First-principles data

At the PBE level, GaFe3O6 [R3] shows a ΔHf of -1.38 eV atom⁻¹.
At the PBE level, CrVLi2O4 [C2/m] (+1.5% uniaxial strain along [001]) shows a lattice parameter a of 9.903 Å, a b lattice parameter of 2.896 Å, a cell parameter along the c axis of 5.044 Å, a mass density of 4.206 g/cm3, an average nearest-neighbor distance of 2.035 Å and a minimum first-shell distance around O of 2.005 Å.
According to PBEsol, GeSi2O6 [C2] (+1.2% uniaxial strain along [001]) has a V/N of 13.2 Å3/atom.
At the Tersoff (force field) level, alpha-quartz SiO2 [P3221] (+0.5% biaxial strain in the (0001) plane) shows a strain-induced change in total energy of 0.217 meV/atom and an avg. in-plane stress (+ = tension) of 0.515 GPa.
At the r2SCAN level, NaCl-type SrTe shows a VRH Poisson's ratio of 0.236, a speed of sound (longitudinal, polycrystalline) of 3.702 km s⁻¹, a vt (polycrystal) of 2.177 km s⁻¹ and an elastic Debye temperature θD of 214.0 K.
At the LDA level, MoTiN2 [Pmm2] (remark: doubtful) shows an average DOS within approximately ±0.2 eV of the Fermi level of 0.083 states/eV per atom.
At the PBE level, Al2CS [R3m] shows a B0 of 88 GPa.
According to r2SCAN, InGa2N3 [P-3m1] has a ΔHf of -0.03 eV atom⁻¹.
At the PBEsol level, AlInPAs [Pmm2] shows a lattice parameter a of 4.068 Å, a b lattice parameter of 4.094 Å, a cell parameter along the c axis of 5.771 Å, a mass density of 4.280 g/cm3, an average nearest-neighbor distance of 2.451 Å and a minimum first-shell distance around As of 2.460 Å.
According to PET-MAD-S 1.6 (machine-learned potential), HfSi2C3 [P3m1] has a V/N of 12.2 Å3/atom.
At the AM05 level, rock-salt TiC [Fm-3m] shows a V/N of 9.9 Å3/atom. As measured, it has a volume of 10.13 Å³/atom (diffraction).
According to PET-OMat-S (machine-learned potential), SrAg2Ga [R-3m] (remark: without LO-TO splitting) has a highest optical phonon frequency at Γ of 154 cm⁻¹.
According to AM05, Pb3Y [Pm-3m] has a V/N of 27.9 Å3/atom. When it is measured, the volume is 27.89 Å³/atom (diffraction).
According to PBE, Mn3Co2Ni [P4/mmm] (+1.6% biaxial strain in the (001) plane, other dimensions held) has an average nearest-neighbor distance of 2.515 Å, a minimum first-shell distance around Ni of 2.545 Å and a longest center-to-vertex distance in the Ni coordination polyhedron of 2.545 Å.
At the PET-OMAD-S (machine-learned potential) level, Hf2CN [C2/m] (C2/m order) shows a ΔHf of -1.36 eV atom⁻¹.
According to r2SCAN, K2TaSbO6 [P4/mmm] (+2% uniaxial strain along [110]) has a calculated band gap of 1.13 eV.
According to r2SCAN, Zn3Mg3N4 [P2/m] has a ΔHf of -0.44 eV atom⁻¹.
According to PBE, ordered Sn0.5Ge0.5O2 [Cmmm] (+3% biaxial strain in the (010) plane, other dimensions held) has a strain-induced change in total energy of 31.48 meV/atom and an avg. in-plane stress (+ = tension) of 14.18 GPa.
At the PET-OMAD-S (machine-learned potential) level, fluorite-type Al2Cu [Fm-3m] (-2% biaxial strain in the (001) plane) shows a V/N of 15.3 Å3/atom. As measured, unstrained Al2Cu (I4/mcm) has a volume of 14.96 Å³/atom (diffraction).
At the PBE level, Lu4PN3 [Pm-3m] (remark: doubtful) shows a speed of sound (longitudinal, polycrystalline) of 5.184 km s⁻¹, a vt (polycrystal) of 3.194 km s⁻¹ and an elastic Debye temperature θD of 420.7 K.
At the PBE level, CrTiTaC [P-3m1] (on the lattice of TaVCrC) shows an average DOS within approximately ±0.2 eV of the Fermi level of 0.852 states/eV per atom.
According to PBE, zinc-blende AlP (on the lattice of GaP) has a VRH shear modulus G of 46.59 GPa, a Hill Young's modulus EH of 116.2 GPa, a C11 of 119.9 GPa, a C12 of 55.15 GPa and a C44 of 59.47 GPa.
According to CHGNet 0.3.0+D3(BJ) (machine-learned potential), Co3TaLi4O8 [R-3m] has a V/N of 9.1 Å3/atom.
At the PBEsol level, Co3PtSiGe3 [Pm] shows a ΔHf of -0.43 eV atom⁻¹.
At the PBEsol level, double perovskite TiLa2MgO6 shows a calculated band gap of 3.24 eV.
At the PBEsol level, InY3C [Pm-3m] (-1.2% biaxial strain in the (110) plane) shows a strain-induced change in total energy of 4.508 meV/atom and an avg. in-plane stress (+ = tension) of -2.423 GPa.
At the PBEsol level, ordered Hf0.125Ti0.875Si [Pmmm] (-0.8% uniaxial strain along [010]) shows a lattice parameter a of 3.653 Å, a b lattice parameter of 7.553 Å, a cell parameter along the c axis of 8.384 Å, a mass density of 5.299 g/cm3, an average nearest-neighbor distance of 2.617 Å and a minimum first-shell distance around Si of 2.579 Å.
At the r2SCAN level, AlGaHfMoO8 [Cm] (+1.2% biaxial strain in the (010) plane) shows an electron effective mass of 2.00 m₀.
According to PBEsol, CdMnPI [Cm] (-1% biaxial strain in the (001) plane) (remark: doubtful) has an average DOS within approximately ±0.4 eV of the Fermi level of 0.398 states/eV per atom.
According to PBE, rock-salt PbTe [Fm-3m] has a V/N of 35.2 Å3/atom. When it is measured, the volume is 33.73 Å³/atom (diffraction).
According to optB88-vdW, ordered Si0.5Ge0.5 [C2/m] (remark: doubtful: it includes the strain energy of another functional's geometry) has a ΔHf of 0.04 eV atom⁻¹.
At the revTPSS level, Sn2CaBaO6 [P4/mmm] (on the lattice of BaPbSn2O6) (remark: doubtful) shows a harmonic mean of the directional hole effective masses of 1.703 m₀.